Computed values

Crystal & Symmetry & System & Theory & Remark & Computed band gap [eV] & observed \\
\hline
monoclinic VLaO$_4$ & - & on the r2SCAN structure & evGW0 & - & 6.01 & band gap = 3.5 eV (monoclinic monazite, powder) \\
LiPb2CeSe4 & P2/m & - & r2SCAN+rVV10 & - & 0.92 & - \\
rhombohedral FeLi$_6$O$_6$ & R$\bar{3}$ & - & HSE06 & - & 0.31 & - \\
monoclinic Sn$_5$TlBr$_{12}$ & C2/m & - & HSE06 & - & 0.23 & - \\
zircon-type CrPrO$_4$ & - & - & HSE06 & 4f levels left out & 2.22 & - \\
Sr2Ti2O5 & Pbam & - & HSE06 & - & 0.67 & - \\
ordered inverse spinel TiMg$_2$O$_4$ & - & - & GW (G₀W₀@r2SCAN) & - & 5.88 & - \\
CeH2Cl & P-3m1 & - & HSE06 & - & 3.02 & - \\
zircon-type VLuO$_4$ & I4$_1$/amd & on the r2SCAN structure & G₀W₀@r2SCAN, plus r2SCAN's shift by spin-orbit coupling & - & 4.90 & band gap = 3.8 eV (single crystal) \\
Nb$_2$Hg$_2$O$_7$ pyrochlore & - & - & GW (G₀W₀@r2SCAN) & - & 1.84 & band gap = 1.8 eV \\
tetragonal CmSiO$_4$ & I4$_1$/amd & - & HSE06 & - & 0.26 & - \\
triclinic Fe$_2$SrTlBr$_8$ & P1 & - & HSE06 & - & 1.54 & - \\
ErCuS2 & Pnma & - & GW (G₀W₀@r2SCAN) & 4f levels left out & 2.92 & - \\
rhombohedral Cs₄Ce₃AgS₈ & R3̄m, #166 & - & HSE06 & - & 1.20 & - \\
sulvanite Cu3VS4 & P-43m & - & GW (G₀W₀@r2SCAN) & - & 1.98 & band gap = 1.3 eV (infrared absorption edge) \\
tetragonal GaNi$_2$Zr$_2$Sb & I$\bar{4}$2d & - & GW (G₀W₀@r2SCAN) & - & 0.80 & - \\
Rh$_{0.062}$Sn$_{0.938}$S & Pnma & random mixed crystal & HSE06 & The cell didn't keep the structure that is given, since its layers have bonded to each other (one Rh-S contact between them has closed from 3.23 to 2.38 Å), so its values are those of a distorted form & 0.73 & - \\
orthorhombic ZrCuRbS$_3$ & Cmcm & on the r2SCAN structure & G₀W₀@PBE & - & 1.74 & band gap = 1.44 eV (diffuse reflectance) \\
Na3PaPu2S6 & C2/m & - & HSE06 & - & 0.43 & - \\
Cs2AgVS4 & Fddd & on the r2SCAN+rVV10 structure & an optimally tuned hybrid with spin-orbit coupling & - & 3.24 & - \\
cubic Rh$_2$La$_2$O$_7$ & Fd$\bar{3}$m & - & HSE06 & - & 0.68 & - \\
Sn$_{0.378}$Pb$_{0.622}$Se & Fm$\bar{3}$m & random mixed crystal & HSE06 & - & 0.35 & - \\
tetragonal Rb$_2$CuO$_2$Cl$_4$ & I4/mmm & - & r2SCAN+rVV10 & - & 1.22 & - \\
monoclinic InHgCuTe$_3$ & Cm & - & GW (G₀W₀@HSE06) & - & 0.68 & - \\
trigonal CoCuAgF$_6$ & P$\bar{3}$1c & - & r2SCAN+U & - & 0.42 & - \\
CuNb2Se4S2 & C2/m & - & r2SCAN+rVV10 & - & 0.00 & - \\
K3ThF8 & Pm-3m & - & HSE06 & - & 0.25 & - \\
triclinic CrNa$_2$RbF$_8$ & P$\bar{1}$ & - & r2SCAN+U & - & 1.21 & - \\
K6OCl3 & R-3c & - & HSE06 & - & 0.77 & - \\
rhombohedral PaBa$_3$O$_6$ & R$\bar{3}$ & - & HSE06 & - & 0.51 & - \\
orthorhombic CuCeCsS$_3$ & Cmcm & - & GW (G₀W₀@r2SCAN) & - & 1.77 & - \\
tetragonal GaMg$_2$CuSe$_4$ & I$\bar{4}$2m & - & GW (G₀W₀@r2SCAN) & - & 2.41 & - \\